Calculated properties

* C54 TiSi2 (Fddd), -2% biaxial strain in the (001) plane: r2SCAN DOS within ~0.2 eV of E_F 0.340 states/eV per atom, intraband plasma frequency ω_p (isotropic average) 5.406 eV, orientationally averaged ρλ figure of merit 11.84 10⁻¹⁶ Ω m², strain energy E_s 12.99 meV/atom, average in-plane stress (σ_xx + σ_yy)/2 (tensile > 0) -7.764 GPa; vs measured: unstrained TiSi2 (Fddd): plasma energy 4.2 eV (Drude fit to optical constants)
* IrCuAl2 (P4/mmm): WC DOS within ~0.2 eV of E_F 0.268 states/eV per atom, Fermi-surface average of v_F 7.182 10⁵ m/s
* AgAu3 intermetallic (P-3m1, No. 164): PBE+D3(BJ) DOS within ~0.2 eV of E_F 0.281 states/eV per atom, Fermi-surface average of v_F 12.70 10⁵ m/s
* Heusler ZrNi2In: SCAN DOS within ~0.2 eV of E_F 0.752 states/eV per atom, Fermi-surface average of v_F 3.612 10⁵ m/s
* cubic SnP: PBE+rVV10L DOS within ~0.2 eV of E_F 0.326 states/eV per atom, Fermi-surface average of v_F 13.68 10⁵ m/s, intraband plasma frequency ω_p (isotropic average) 8.696 eV, orientationally averaged ρλ figure of merit 9.098 10⁻¹⁶ Ω m²
* B2 ZnY: PBE DOS within ~0.2 eV of E_F 1.148 states/eV per atom, Fermi-surface average of v_F 3.001 10⁵ m/s
* rocksalt TiN, uniaxial strain ε = -1.2% along [110]: r2SCAN DOS within ~0.2 eV of E_F 0.406 states/eV per atom, Fermi-surface average of v_F 7.279 10⁵ m/s, intraband plasma frequency ω_p (isotropic average) 7.900 eV, orientationally averaged ρλ figure of merit 5.980 10⁻¹⁶ Ω m², strain energy E_s 1.990 meV/atom, axial stress under uniaxial loading (tensile positive) -5.812 GPa; vs measured: unstrained TiN (Fm-3m): plasma energy 7 eV
* AgCu2Al intermetallic (P-6m2, No. 187), in the AgCu2Sn lattice: PBE DOS within ~0.2 eV of E_F 0.359 states/eV per atom